Computed values

Within DFT-r2SCAN, Cr17FeSi36 in P4/mmm, No. 123 is found to have an enthalpy of formation of -0.25 eV/atom.
NdMg2Ni in Cmcm, No. 63 was studied in DFT-r2SCAN, where its enthalpy of formation equals -0.20 eV/atom.
Within DFT-r2SCAN, RbLa2Au4 in I4/mmm, No. 139 is found to have an enthalpy of formation of -0.70 eV/atom.
Within DFT-r2SCAN, rocksalt gallium nitride in Fm-3m, No. 225 is found to have an enthalpy of formation of -0.18 eV/atom. Experiment gives GaN (P63mc) a formation enthalpy of -130 kJ/mol (a quantity whose measured values have been debated).
Within DFT-r2SCAN, Mg2Pt6B in Fm-3m is found to have an enthalpy of formation of -0.70 eV/atom.
Within B3LYP, K23In(CN2)12 in Cm, No. 8 is found to have an enthalpy of formation of -0.50 eV/atom.
Within r2SCAN+rVV10, Cs2Li4SrGe16Si8P24 in P4/m, No. 83 is found to have an enthalpy of formation of -0.27 eV/atom.
Within r2SCAN+rVV10, ordered Mg0.75Zn0.25O in P63/mmc, No. 194 is found to have an enthalpy of formation of -2.62 eV/atom.
BaMn4FeGe2Sb in P4mm, No. 99 was studied in DFT-r2SCAN, where its enthalpy of formation equals -0.35 eV/atom.
Within HSEsol, defect chalcopyrite CdAl2S4 in I-4 is found to have an enthalpy of formation of -1.11 eV/atom.
Within DFT-r2SCAN, W17GaP2 in P4/mmm, No. 123 is found to have an enthalpy of formation of 0.01 eV/atom.
CaTbGe3 in Pmmn, No. 59 was studied in DFT-r2SCAN, where its enthalpy of formation equals -0.68 eV/atom.
Within r2SCAN+U, CsRbNaFeF6 in F-43m is found to have an enthalpy of formation of -2.96 eV/atom.
Within DFT-r2SCAN, LaMgAlSiN4 in P31, No. 144 is found to have an enthalpy of formation of -1.41 eV/atom.
Within DFT-r2SCAN, CuZn2AlS4 in Pc is found to have an enthalpy of formation of -0.97 eV/atom.
Pt4Al in P4/m, No. 83 was studied in DFT-PBEsol, where its enthalpy of formation equals -0.54 eV/atom.
Within DFT-r2SCAN, RuZn3H in Imma, No. 74 is found to have an enthalpy of formation of 0.00 eV/atom.
NaIn26As26I in R3m was studied in HSEsol, where its enthalpy of formation equals -0.33 eV/atom.
Al32As31I in P-43m was studied in r2SCANh, where its enthalpy of formation equals -0.59 eV/atom.
ordered In2Se2.5S0.5 in Imma, No. 74 was studied in r2SCAN+rVV10, where its enthalpy of formation equals -0.68 eV/atom.
Sn2Nb2Se4Cl3 in R3 was studied in optB86b-vdW, where its enthalpy of formation equals -0.95 eV/atom.
Within DFT-r2SCAN, MgCoPt2 in I4/mmm, No. 139 is found to have an enthalpy of formation of -0.47 eV/atom.
Li2Ca9PbNi4Si8O32 in P1, No. 1 was studied in DFT-r2SCAN, where its enthalpy of formation equals -2.78 eV/atom.
Within DFT-r2SCAN, PtGe3O8 in P-421m, No. 113 is found to have an enthalpy of formation of -1.52 eV/atom.
Within DFT-r2SCAN, CoHf2N4 in Fd-3m is found to have an enthalpy of formation of -0.82 eV/atom.
Within DFT-HSE06, MgZn5O6 in Cmc21 is found to have an enthalpy of formation of -1.73 eV/atom.
Within r2SCANh, Ni5OF8 in P-1, No. 2 is found to have an enthalpy of formation of -2.32 eV/atom.
Within r2SCAN+rVV10, LuAcS3 in Cmcm is found to have an enthalpy of formation of -2.49 eV/atom.
Within DFT-r2SCAN, MnFe6Co4Al in P4/nmm, No. 129 is found to have an enthalpy of formation of -0.21 eV/atom.
MgHg2ZnGa6As6Se4 in Pm, No. 6 was studied in r2SCAN+rVV10, where its enthalpy of formation equals -0.52 eV/atom.
Sr3NTe in Pm-3m, No. 221 was studied in DFT-r2SCAN, where its enthalpy of formation equals -1.07 eV/atom.
Within DFT-HSE06, Mg13Cd7Zn14SnSe35 in P1 is found to have an enthalpy of formation of -1.01 eV/atom.